Simulation summary

r2SCAN gives Al incorporated on the Co sublattice (site 2 of 3) in FeCo5 (P-6m2) (20% Al doping) a density of states within about 0.4 eV of the Fermi level of 0.812 states/eV per atom, a spin polarisation near the Fermi level of -64.87 %, a net spin moment of the cell of 9.281 μB and a largest spin moment on one atom of 2.991 μB.
PBE+D3(BJ) gives a two-dimensional structure of WMoSe3Te (Pmn21) (1 ML) (remark: doubtful) an ionization energy of 5.25 eV.
Experimentally, Si (Fd-3m) has a longitudinal speed of sound of 8.99 km/s (single crystal), a transverse speed of sound of 5.34 km/s and a Debye temperature of 645 K (compiled low-temperature limit). PBE predicts that diamond cubic Si (Fd-3m) has a longitudinal speed of sound in a polycrystal of 8.699 km/s, a transverse speed of sound in a polycrystal of 5.243 km/s and an elastic Debye temperature of 631.3 K.
PBEsol gives Ba2CaPbO (P4/mmm) a volume of 29.2 Å³ per atom.